Computed values

- ordered SnS$_{1.5}$Te$_{0.5}$ [P1]: rVV10 average DOS within approximately ±0.4 eV of the Fermi level 0.238 states/eV per atom
- BaCaSn, (001) film, about 10 Å thick: HISS ionisation energy 2.58 eV
- HfZrCN [P3m1], neutral Zr vacancy (next to 3 C and 3 N), 32-atom cell, from the pure elements: OFR2 (remark: doubtful: it includes the strain energy of another functional's geometry) energy of formation 6.75 eV
- ZrTiCu$_{2}$Si$_{4}$ [P4mm], Vac$_{\mathrm{Si}}^{×}$ center (next to 4 Si, 2 Ti and 2 Zr), 32-atom cell: LDA average DOS within approximately ±0.4 eV of the Fermi level 0.445 states/eV per atom
- CaInGe [P63/mmc], Ta substituting for Ca (next to 6 Ge), 25% Ta: rev-vdW-DF2 average DOS within approximately ±0.4 eV of the Fermi level 0.534 states/eV per atom
- Ca$_{5}$AuZn$_{4}$ [P4/mmm]: PET-OMat-S (machine-learned potential) E$_{f}$ -0.35 eV per atom
- InAsF$_{6}$(11$\bar{2}$0) surface [R$\bar{3}$], 11.4 Å film: HISS+SOC theoretical E$_{g}$^dir 5.324 eV
- Zr$_{3}$Te$_{2}$Se [R32]: r2SCAN E$_{f}$ -1.17 eV per atom
- Hf$_{2}$Cu$_{2}$Ga(101) surface [P4/mbm], 13.2 Å film: r2SCAN+SOC vacuum work function 3.68 eV
- MgV$_{2}$O$_{2}$F$_{8}$, Va$_{\mathrm{F}}^{×}$ center (site 2 of 3) in a sheet, 26-atom cell: LDA+U total spin moment m$_{s}$ of the cell 0.999 μB, maximum spin magnetic moment on a single atom 0.578 μB
- CuAu2Te4 [C2/m], neutral Cu vacancy, 28-atom cell, from the pure elements: PET-OMat-S (machine-learned potential) energy of formation -0.25 eV
- SnSi$_{2}$Ge$_{3}$ [C222$_{1}$]: mBEEF E$_{f}$ 0.06 eV per atom
- LaCu$_{2}$Sb$_{2}$Se$_{2}$O$_{4}$ [I4/mmm], Co$_{\mathrm{Cu}}$ center, 1 in 8: HSE06 total spin moment m$_{s}$ of the cell 2.312 μB, maximum spin magnetic moment on a single atom 2.409 μB
- Ag$_{4}$SiSe$_{4}$(010) surface [Cm], 8.8 Å film: HSE06 theoretical energy band gap 0.88 eV
- ordered In$_{0.5}$Ga$_{0.5}$Se [Pmma], Tl$_{\mathrm{In}}$ center, 1 in 8: MACE-MPA-0+D3(BJ) (machine-learned potential) ΔE$_{sub}$ 0.69 eV
- Ti$_{2}$PtPdGe$_{2}$ [Pm], Vac$_{\mathrm{Ge}}^{×}$ center (site 7 of 8), 48-atom cell, from the pure elements: PET-OMat-S (machine-learned potential) energy of formation 3.47 eV
- TiWMo2Co12 [P-6m2], Pb dopant on a Mo site, 1 in 6: optB88-vdW average DOS within approximately ±0.4 eV of the Fermi level 1.045 states/eV per atom
- Sn2PtS6 [C2/m], sheet, 2 layers: GAM electron affinity (EA) 4.76 eV
- ordered Hf$_{0.2}$Ti$_{0.8}$Te$_{2}$ [P$\bar{3}$m1], S$_{\mathrm{Te}}$ center (site 5 of 5), 1 in 30: HISS average DOS within approximately ±0.4 eV of the Fermi level 0.252 states/eV per atom
- Sr2PdO4 [Pbam], Cl substituting for O (next to 1 Pd), 1 in 16: TASK total spin moment m$_{s}$ of the cell 0.998 μB, maximum spin magnetic moment on a single atom 0.493 μB
- tetragonal Co2TmGe2 [No. 139]: PBEsol cell length a 3.883 angstrom, c 10.08 angstrom, density 9.442 g cm⁻³, average nearest-neighbor distance ⟨d$_{NN}$⟩ 2.446 angstrom, shortest interatomic distance 2.300 angstrom [experiment: a = 3.94, c = 10.01 Å (powder X-ray diffraction)]
- Ni2Sn [P63/mmc], (11-20) surface, 8.5 Å film: HSE06 average DOS within approximately ±0.2 eV of the Fermi level 0.447 states/eV per atom
- BaPdP(11$\bar{2}$0) surface [P6$_{3}$/mmc], 8.3 Å film: HISS+SOC (remark: doubtful) theoretical energy band gap 0.23 eV
- LaYBi$_{2}$(11$\bar{2}$0) surface [R$\bar{3}$m], 4.5 Å film: r2SCAN+SOC surface energy per unit area 0.81 J m⁻²